DFT results

Compound; Space group; measured; Method; Volume [Å³ per atom]
Bi2InO4F; C2/m; -; HSE06; 14.1
Lu2O3; R-3c; Lu2O3 (I213): volume 14.02 Å³/atom (diffraction); PBEsol; 13.4
Y2CoIn2; C2/m; -; PBEsol; 22.6
SnBr2; P-3m1; -; rev-vdW-DF2; 34.1
TiRh3Au5; Imm2; -; r²SCAN; 16.0
AgAuInAlTe4; C2; -; PET-OMAD-S (machine-learned potential); 31.4
HfTa5Ag2; P-4m2; -; PET-OMAD-S (machine-learned potential); 17.7
FeCoPt3Ni4; Cm; -; HSE06; 13.1